RbLa4Sb2AsTe2 in R3m / r2SCAN+rVV10 / bulk modulus K 44 GPa
LaZr3N5 in C2/m / r²SCAN / density ρ 6.55 g/cc / ΔE vs. competing phases 28 meV/atom / energy of cohesion 6.79 eV per atom
Hf4N3P2 in R-3m, no. 166, (0001) surface, slab: large / RPBE / CO adsorption energy (RPBE) 0.03 eV
ScS in P63/mmc, (10-10) surface / PET-MAD, on structures that it relaxed and DFT didn't (remark: on (10−10), next to Sc) / co-adsorption energy of neighbouring NH3 fragments from a machine-learning interatomic potential at its own optimised geometries -3.26 eV
AsCaNaO4 in Cmcm, no. 63, (010) surface / r2SCAN+rVV10 / electron affinity (semilocal DFT) 3.13 eV / IE (semilocal DFT) 7.43 eV
Mo3Nb2O14 in Pmn2_1, no. 31 / r²SCAN / net magnetization 0.00 μB/atom
BaClF (barium chlorofluoride) in Pnma, no. 62 / r²SCAN / volume per atom 22.6 A^3/atom; vs observed: BaClF (P4/nmm): volume 23.56 Å³/atom (diffraction)
Ge7P6Zn3 in I-43m, no. 217 / r²SCAN / volume per atom 20.6 A^3/atom
Ir8K24O33 in Fmm2, no. 42 / r²SCAN / bulk modulus K 40 GPa
PbCu15Cd8GaSi7Te32 in P1 / HSEsol / ΔEf -0.26 eV per atom
Sc5B4N2H2 in R-3m / r²SCAN / ΔEf -1.24 eV per atom
Hf5N4Zn2 in P6_3/mmc, no. 194 / r²SCAN / volume per atom 13.3 A^3/atom
KNaTe in Pnma, no. 62 / r2SCAN+rVV10 / ΔEf -1.21 eV per atom
Be2N2Yb in I4/mcm, no. 140 / r²SCAN / volume per atom 10.4 A^3/atom
Tl2Ti2O7 in Fd-3m / r2SCAN+rVV10 / calculated band gap 0.00 eV
AuBa2Bi in Fm-3m, no. 225 / r2SCAN+rVV10 / modulus of elasticity in shear 17 GPa / Young's modulus (Y) 45 GPa
CuGa3S4Te in P1, no. 1 / r²SCAN / net magnetization 0.00 μB/atom
CdMgTe2 in R3m, no. 160, (10-14) surface / r2SCAN+rVV10 / specific surface energy 0.53 J/m2
MgGa2Se4 (magnesium gallium selenide) in R-3m, no. 166 / HSE06+D3 / calculated band gap 1.37 eV; vs observed: band gap 2.2 eV (290 K, optical absorption)
CaO4SrZn2 in P2_1/m, no. 11 / r²SCAN / bulk modulus K 99 GPa
O8Pa3Tl in R-3m, no. 166, (0001) surface / r2SCAN+rVV10 / specific surface energy 0.37 J/m2
Mn2NbSi2Ti in Pmn2_1, no. 31 / r²SCAN / density ρ 6.04 g/cc / ΔE vs. competing phases 14 meV/atom / energy of cohesion 5.11 eV per atom / electronic DOS g(EF) 0.52 per eV per atom
O8PbSrW2 in I-4, no. 82 / r²SCAN / modulus of elasticity in shear 31 GPa / Young's modulus (Y) 81 GPa
BeTe3Zn2 in Cc, no. 9, (010) surface, slab: large / the study of adsorption in HSE06+D4 (starting from r2SCAN+rVV10's structures) / ΔE_ads(CO) at the HSE06-D4 level -0.85 eV